{"formula": "hexagonal GeSb4Te7", "sg": "#164", "case": "+2.4% (0001) biaxial strain", "xc": "r2SCAN+rVV10", "volume [A^3/atom]": 32}
{"formula": "W3MoSe5Te3", "sg": "#156", "xc": "rev-vdW-DF2", "bulk modulus B0 [GPa]": 47}
{"formula": "Mg3SeTe2", "sg": "#156", "xc": "DFT (PBEsol)", "direction-averaged hole mass mh (harmonic mean) [m₀]": 0.516}
{"formula": "CoPt2NiV4", "sg": "#6", "xc": "DFT (PBE)", "formation energy [eV/atom]": -0.3}
{"formula": "Zn6S5Se", "sg": "P3m1", "xc": "PBE+rVV10L", "remark": "doubtful: it includes the strain energy of another functional's geometry", "formation energy [eV/atom]": -0.8}
{"formula": "YbC6", "sg": "#194", "xc": "DFT (PBEsol)", "unit-cell parameter a [Å]": 4.324, "c-axis lattice parameter [Å]": 8.722, "mass density [g cm⁻³]": 5.764, "mean nearest-neighbour distance [Å]": 1.609, "experiment": "a = 4.32, c = 9.147 Å (first-stage graphite intercalation compound, X-ray diffraction)"}
{"formula": "ilmenite-type MnGeO3", "sg": "R-3", "xc": "PET-OMat-S (machine-learned potential)", "volume [A^3/atom]": 11, "experiment": "MnGeO3 (Pbca): volume = 12.07 Å³/atom (diffraction)"}
{"formula": "CuCdSn2O6", "sg": "#146", "xc": "DFT (PBEsol)", "mass density [g cm⁻³]": 6.994, "mean nearest-neighbour distance [Å]": 2.074, "unit-cell parameter a [Å]": 5.410, "c-axis lattice parameter [Å]": 14.31, "mean Cu-site bond distance (CN = 6) [Å]": 2.131}